DFT-r2SCAN gives Sr₂Cu₂IrO₅ (No. 10) (remark: the magnetic order is undecided) a largest atomic moment of 0.26 μB, a magnetisation of 0.08 T, a size of the spin polarisation at Fermi level of 100 % and a lead of parallel spins over the best other order of 1 meV per magnetic atom.
DFT-r2SCAN predicts that La2MnIrN4 (P4/mmm) has a largest atomic moment of 2.31 μB, a magnetisation of 0.00 T, a size of the spin polarisation at Fermi level of 0.00 % and a lead of parallel spins over the best other order of -13 meV per magnetic atom.
DFT-r2SCAN gives inverse Heusler Mn₂NiSn a largest atomic moment of 3.85 μB, a magnetisation of 0.06 T, a size of the spin polarisation at Fermi level of 4 % and a lead of parallel spins over the best other order of -234 meV per magnetic atom. When Mn2NiSn (alloy, Fm-3m) is measured, the saturation moment per atom is 0.7 μB (3 K, SQUID M(H) extrapolated from 7 T to zero field).
r2SCAN+U+rVV10 predicts that Fe₃Sb₂O₄Br₄ (No. 64) (remark: the magnetic order is undecided) has a largest atomic moment of 3.30 μB, a magnetisation of 0.00 T and a lead of parallel spins over the best other order of -5 meV per magnetic atom.
r2SCAN+rVV10 predicts that MnCH₃PO₃·H₂O (No. 62) has a largest atomic moment of 4.18 μB, a magnetisation of 0.00 T and a lead of parallel spins over the best other order of -14 meV per magnetic atom.
r2SCAN+rVV10 gives Mn2RhTe6 (P-31m) a largest atomic moment of 3.61 μB, a magnetisation of 0.00 T, a size of the spin polarisation at Fermi level of 0.00 % and a lead of parallel spins over the best other order of -9 meV per magnetic atom.
DFT-r2SCAN gives BaMn₃Se₄ (No. 152) a largest atomic moment of 4.23 μB, a magnetisation of 0.00 T and a lead of parallel spins over the best other order of -154 meV per magnetic atom.
r2SCAN+U predicts that Cu₃FeRh₄O₉ (No. 160) (remark: the magnetic order is undecided) has a largest atomic moment of 3.64 μB and a magnetisation of 0.00 T.